DFT results

When Au4InBi [P-6m2] is calculated with PET-OMat-S (machine-learned potential) (remark: without LO-TO splitting), the top zone-centre optical mode is 118 cm-1.
We ran MACE-MPA-0 (machine-learned potential) on SrYPd4C4 [F222] (remark: without LO-TO splitting) and found that its top zone-centre optical mode is 466 cm-1.
We ran DFT-PBEsol on Ag3SBr (silver sulfide bromide) [R3] (in the unit cell of Ag3SI) (remark: without LO-TO splitting) and found that its top zone-centre optical mode is 249 cm-1.
When ThAu2Al2 [P4/nmm] (under biaxial strain of +1.5% in the (110) plane) is calculated with PET-OMat-S (machine-learned potential) (remark: without LO-TO splitting), the top zone-centre optical mode is 319 cm-1.
When LiMgAs [F-43m] (+1.5% uniaxial strain along [001]) is calculated with DFT-PBE (remark: without LO-TO splitting), the top zone-centre optical mode is 314 cm-1.
When Zn2CdTe3 [Cmc2_1] is calculated with DFT-PBE (remark: without LO-TO splitting), the top zone-centre optical mode is 170 cm-1.
When TiSi (titanium monosilicide) [Cmmm] (under biaxial strain of -0.5% in the (010) plane) is calculated with MACE-MPA-0 (machine-learned potential) (remark: without LO-TO splitting), the top zone-centre optical mode is 384 cm-1.
We ran DFT-PBE on ordered In0.5Al0.5N [Pmc2_1] (under biaxial strain of +0.8% in the (001) plane) (remark: without LO-TO splitting) and found that its top zone-centre optical mode is 687 cm-1.
We ran DFT-PBEsol on Cs2LiSbI6 [Fm-3m] (remark: without LO-TO splitting) and found that its top zone-centre optical mode is 200 cm-1.
We ran PET-OMat-S (machine-learned potential) on Co4NiIrCu2 [P2/m] (remark: without LO-TO splitting) and found that its top zone-centre optical mode is 290 cm-1.
We ran DFT-PBEsol on Zn2PI [R3m] (at 1.5 GPa) (remark: without LO-TO splitting) and found that its top zone-centre optical mode is 358 cm-1.
We ran DFT-PBEsol on CaHCl (calcium hydride chloride) [P6_3/mmc] (remark: without LO-TO splitting) and found that its top zone-centre optical mode is 1091 cm-1.
We ran PET-OMat-S+D3(BJ) (machine-learned potential) on SrGaGeH [P3m1] (remark: without LO-TO splitting) and found that its top zone-centre optical mode is 1157 cm-1.
We ran PET-MAD-S 1.6 (machine-learned potential) on Ti2PtPdSi4 [Pm] (remark: without LO-TO splitting) and found that its top zone-centre optical mode is 424 cm-1.
We ran DFT-r2SCAN on LiInPtSn [F-43m] (remark: without LO-TO splitting) and found that its top zone-centre optical mode is 278 cm-1.
We ran MACE-MPA-0+D3(BJ) (machine-learned potential) on HgZnSe2 [P3m1] (remark: without LO-TO splitting) and found that its top zone-centre optical mode is 202 cm-1.
We ran PET-MAD-S 1.6 (machine-learned potential) on InGaAl2Sb4 [Cm] (remark: without LO-TO splitting) and found that its top zone-centre optical mode is 311 cm-1.
Experiment gives Si0.5Ge0.5 (diamond-type random alloy, Fd-3m) a highest zone-centre phonon of 490 cm⁻¹ (film, 300 K, Raman scattering). When ordered Si0.5Ge0.5 [Pmma] is calculated with DFT-PBE (remark: without LO-TO splitting), the top zone-centre optical mode is 467 cm-1.
When Cd2AsI [P3m1] (sheared by +1.5% between the [0001] and [1-100] axes) is calculated with PBE+D3(BJ) (remark: without LO-TO splitting), the top zone-centre optical mode is 207 cm-1.
We ran DFT-PBE on NiAg3 [Cmmm] (remark: without LO-TO splitting) and found that its top zone-centre optical mode is 208 cm-1.
When HfZr3AlN3 [P-6m2] is calculated with PET-OMAD-S (machine-learned potential) (remark: without LO-TO splitting), the top zone-centre optical mode is 563 cm-1.
Measurements on unstrained Li2S (Fm-3m) find a highest zone-centre phonon of 373 cm⁻¹ (powder, Raman spectroscopy). We ran DFT-PBEsol on antifluorite lithium sulfide (under biaxial strain of -2% in the (001) plane) (remark: without LO-TO splitting) and found that its top zone-centre optical mode is 408 cm-1.
We ran DFT (LDA) on TiGa [P4/nmm] (remark: without LO-TO splitting) and found that its top zone-centre optical mode is 240 cm-1.
When NbInS2 [P-6m2] is calculated with DFT-PBE (remark: without LO-TO splitting), the top zone-centre optical mode is 419 cm-1.